Simulation summary

Within PBE, NiO (R-3m, no. 166) is found to have a volume of 9.2 Å3/atom. Measurements on NiO (Fm-3m) find a volume of 9.08 Å³/atom (diffraction).

Within PBEsol, ordered Ga0.5Al0.5N (P3m1, no. 156) (ε_biax = +2% in the (0001) plane) is found to have a volume of 11.2 Å3/atom.

B2 RhY (Pm-3m, no. 221) was studied in r²SCAN, where its volume equals 20.0 Å3/atom. In experiments on RhY (Pm-3m), the volume is 19.77 Å³/atom (diffraction).

ordered Sn0.1Si0.4Ge0.5 (R3m, no. 160) (ε_biax = -2.25% in the (0001) plane) was studied in PBEsol, where its volume equals 21.8 Å3/atom.

Within PBE, Cu2TaNbS6 (Pmc21) (-0.8% uniaxial strain along [010]) is found to have a volume of 20.2 Å3/atom.

Within PBE, NiPt2CoSi4 (Pm, no. 6) (ε_biax = +1.5% in the (001) plane) is found to have a volume of 13.8 Å3/atom.

Sn3Si2GeSe12 (P1, no. 1) was studied in PBE, where its volume equals 30.5 Å3/atom.

SnGe (F-43m) (at 4.5 GPa) was studied in MACE-MPA-0 (machine-learned potential), where its volume equals 26.8 Å3/atom.

Cu8HfSrGe2 (Cmmm, no. 65) (ε_biax = -0.8% in the (010) plane) was studied in PBEsol, where its volume equals 14.5 Å3/atom.

Within PBE, RuFe (P4/mmm, no. 123) (remark: doubtful) is found to have a volume of 12.2 Å3/atom.

Within SevenNet-0 (machine-learned potential), Pb2ZrTiO6 (Pmm2) is found to have a volume of 14.5 Å3/atom.

ordered Sn0.25Si0.75 (R3m, no. 160) (ε_[11-20] = +1.5%, uniaxial) was studied in PBEsol, where its volume equals 23.5 Å3/atom.

Within PBE, Ba2SrTi3O9 (P-3m1) (-2% uniaxial strain along [11-20]) is found to have a volume of 12.7 Å3/atom.

bcc Ta was studied in PBE, where its volume equals 18.3 Å3/atom. When it is measured, the volume is 18.06 Å³/atom (diffraction).

Within AM05, PbBi3 (Cm, no. 8) is found to have a volume of 34.2 Å3/atom.

Within PBE, CuNiCo (P3m1, no. 156) is found to have a volume of 11.2 Å3/atom.

Within MACE-MPA-0 (machine-learned potential), SnTi2Ba3O9 (P4/mmm, no. 123) (8 GPa) is found to have a volume of 13.0 Å3/atom.

Li2HOI (Pnma) was studied in PET-MAD-S 1.6+D3(BJ) (machine-learned potential) (remark: doubtful: it relaxed to a cell whose proportions differ from the given one's by over 8%), where its volume equals 18.3 Å3/atom. In experiments on it, the volume is 19.12 Å³/atom (diffraction).

A-type Gd2O3 (ε_biax = +0.5% in the (0001) plane) was studied in PBEsol, where its volume equals 13.9 Å3/atom. In experiments on unstrained Gd2O3 (Ia-3), the volume is 15.80 Å³/atom (293 K, diffraction).

hcp Cr was studied in PBEsol, where its volume equals 11.5 Å3/atom. Experimentally, Cr (Im-3m) has a volume of 11.99 Å³/atom (diffraction).

Sn2TiTaO6 (Pmm2) was studied in r²SCAN+rVV10, where its volume equals 12.9 Å3/atom.

Sn3S4Se2 (P3m1, no. 156) was studied in PET-MAD-S 1.6+D3(BJ) (machine-learned potential), where its volume equals 23.9 Å3/atom.

AlGa2BN4 (Cm, no. 8) was studied in r²SCAN+rVV10, where its volume equals 9.7 Å3/atom.

Within WC, Cd2InSbO2 (I4/mmm) (at 7.5 GPa) is found to have a volume of 17.2 Å3/atom.

Within PBE, Ga2InYN4 (Cm, no. 8) is found to have a volume of 12.3 Å3/atom.

Within optB88-vdW, ZrGeCl6 (P-31m) is found to have a volume of 28.0 Å3/atom.

Within PBE+U, Co3MgCs4F12 (Im-3m, no. 229) is found to have a volume of 15.6 Å3/atom.

Within PBEsol, vysotskite (PdS) (6 GPa) is found to have a volume of 16.3 Å3/atom. When PdS (P42/m) at ambient pressure is measured, the volume is 17.08 Å³/atom (diffraction).

Within PBEsol, VTaN2 (P-6, no. 174) (ε_[1-100] = +0.75%, uniaxial) is found to have a volume of 10.2 Å3/atom.

Mg4As2Te (P4/mmm, no. 123) was studied in MACE-MPA-0 (machine-learned potential), where its volume equals 25.3 Å3/atom.

Within rigid-ion Morse (force field), ordered Zr0.25Ti0.75O2 (C222, no. 21) (ε_biax = +1.6% in the (010) plane) is found to have a volume of 12.3 Å3/atom.

Within PBE, Al8AgCuNi2Pt4 (Imm2, no. 44) (ε_biax = +2% in the (001) plane) is found to have a volume of 14.3 Å3/atom.